HSE06 gives CuHg2AlS4 (copper mercury aluminum sulfide) in #82 (remark: without LO-TO splitting) a highest Γ-point phonon frequency of 433 cm^-1. r2SCAN+D3(BJ)-ATM gives stannite Zn2CuInS4 in I-42m (remark: doubtful) a static dielectric constant κ of 9.4. MACE-MPA-0 (machine-learned potential) gives RhAs (rhodium arsenide) in #194 (lattice parameters set to RhSb values) a softest optical mode frequency at q = 0 (negative if unstable) of -59.58 cm^-1. MACE-MPA-0 (machine-learned potential) gives LiBa4AuC2O10 in I-42m (remark: without LO-TO splitting) a highest Γ-point phonon frequency of 1377 cm^-1. SCAN gives Au4Pb4BiSb3 (gold lead bismuth antimonide) in #215 (remark: doubtful: it includes the strain energy of another functional's geometry) a mixing energy relative to AuPbSb and AuPbBi in the F-43m structure of -1.134 meV/atom. PET-OMAD-S (machine-learned potential) predicts that CaP2 in P21/m has a formation energy from the elements of -0.80 eV per atom. PBEsol predicts that TiAuIn2 in P4/mmm has an average volume per atom of 18.7 Å3/atom. MACE-MPA-0 (machine-learned potential) predicts that CoAg7 intermetallic in #139 (remark: not the ground state) has an elastic constant C44 of 44.21 GPa, a νH of 0.353, an isotropic aggregate VP of 3.605 km s⁻¹, a polycrystalline transverse sound velocity of 1.718 km s⁻¹ and a ΘD (elastic) of 222.8 K. PBEsol gives Al4SiGe3O14 in #166 an average volume per atom of 9.1 Å3/atom. r2SCAN gives Mg2SnSiN4 in #121 (under an applied pressure of 4 GPa) an average volume per atom of 11.8 Å3/atom. r2SCAN predicts that YSi2 (yttrium silicide) in #191 (uniaxial strain ε = +1.2% along [1-100]) has a lattice parameter along the a axis of 4.093 Å, a lattice parameter c of 4.005 Å, a density of 4.225 g/cm3, a mean nearest-neighbour (NN) spacing of 2.579 Å, a minimum first-shell coordination distance d_min of Y of 3.057 Å and a largest Y–ligand distance in the first coordination shell of 3.128 Å. When unstrained YSi2 (P6/mmm) is measured, a = 3.83, c = 4.14 Å (diffraction). When unstrained YSi2 (hexagonal, P6/mmm) is measured, the density is 4.265 g/cm³ (X-ray). HSE03 gives Fe2O5 (iron oxide) in #12 (remark: not the ground state) a DOS near EF (about ±0.2 eV) of 0.161 states/eV per atom, a spin polarisation near the Fermi level of 9.91 % and a highest spin moment of any atom of 2.836 μ_B. PBEsol gives LiYSe2 (lithium yttrium selenide) in #156 a static dielectric constant κ of 12.7. r2SCAN predicts that Co2AlSi3 (cobalt aluminum silicide) in #224 has a calculated energy band gap of 0.00 eV. r2SCAN+D3(BJ) predicts that KNaMg2P2 (potassium sodium magnesium phosphide) in #99 has a static dielectric constant κ of 12.7. AM05 predicts that Co2AgAl intermetallic in #156 has a DOS near EF (about ±0.2 eV) of 0.832 states/eV per atom, an average Fermi velocity of 2.885 10⁵ m/s, a spin polarisation near the Fermi level of -50.79 % and a highest spin moment of any atom of 1.811 μ_B. SCAN predicts that Al3BN3P in #156 (lattice parameters set to Ga3BN3P values) has a calculated lowest direct bandgap of 1.586 eV. optB88-vdW predicts that SrCa2As2 (strontium calcium arsenide) in #164 has a ΘD (elastic) of 269.4 K. HSE06 gives Ag2HgSnSSe3 in Cm a calculated lowest direct bandgap of 0.456 eV. LDA gives Ge2STe in R3m (at 2 GPa) a calculated lowest direct bandgap of 0.194 eV. LDA gives CsAuF6 (cesium gold fluoride) in #166 a one-third of the trace of the high-frequency dielectric tensor of 2.466, a static refractive index n(0) averaged over directions of 1.570, an optical birefringence (extraordinary minus ordinary) of 0.013 and a softest optical mode frequency at q = 0 (negative if unstable) of -71.92 cm^-1. MACE-MPA-0 (machine-learned potential) gives CsMg4Bi3 intermetallic in #123 a softest optical mode frequency at q = 0 (negative if unstable) of 37.06 cm^-1. r2SCAN+SOC predicts that Ta5Ru intermetallic in #65 has a DOS near EF (about ±0.2 eV) of 0.788 states/eV per atom. r2SCAN gives CuZnAs (copper zinc arsenide) in #186 (under biaxial strain of +0.8% in the (11-20) plane) (remark: without LO-TO splitting) a highest Γ-point phonon frequency of 229 cm^-1.